DFT results

GGA-PBEsol gives ScCr₂AlO₆ (space group R3) a volume of 9.8 Å³ per atom.
r²SCAN predicts that Pt₈Sn (space group I4/mmm) (+1.6% (110) biaxial strain) has a volume of 15.9 Å³ per atom.
GFN1-xTB (tight binding) predicts that C₂Si₃ (space group Imma) (remark: doubtful: it relaxed to a cell whose proportions differ from the given one's by over 8%) has a volume of 13.5 Å³ per atom.
LAK gives Hf₃Pt (space group Pm3̄n) a volume of 20.1 Å³ per atom.
GGA-PBEsol gives Ti₂FePd₉ (space group P4/mmm) a volume of 14.3 Å³ per atom.
GGA-PBEsol gives W₄IrPt₃ (space group Fmm2) a volume of 14.9 Å³ per atom.
PET-OMat-S (machine-learned potential) gives Zr₆AgZn (space group Pm3̄) a volume of 21.1 Å³ per atom.
r²SCAN gives TaMnIr₆ (space group P4/mmm) (remark: doubtful) a volume of 14.5 Å³ per atom.
EAM (force field) gives Co₂Pd₂Cu₃ (space group Imm2) (uniaxial [100] strain of +2%) a volume of 12.7 Å³ per atom.
HSE12s predicts that SrAgIn (space group P6̄2m) has a volume of 28.0 Å³ per atom.
GGA-PBEsol gives CrMo7 (space group P4/mmm) a volume of 14.8 Å³ per atom.
GGA-PBEsol gives BaPtPb3 (space group I4mm) a volume of 29.2 Å³ per atom.
r2SCAN+D3(BJ) gives Sb2As2Te3 (space group Pm) (at 3 GPa) a volume of 27.0 Å³ per atom.
SevenNet-l3i5 (machine-learned potential) gives NaScAg₂Cl₆ (space group R3) (pressurized to 1.5 GPa) a volume of 23.8 Å³ per atom.
GGA-PBEsol predicts that 27H-silicon carbide (space group P3m1) has a volume of 10.3 Å³ per atom. As measured, SiC (R3m) has a volume of 10.33 Å³/atom (diffraction).
PET-OMat-S (machine-learned potential) gives TiZrO₄ (space group C2/m) (uniaxial [001] strain of +1.5%) a volume of 13.7 Å³ per atom.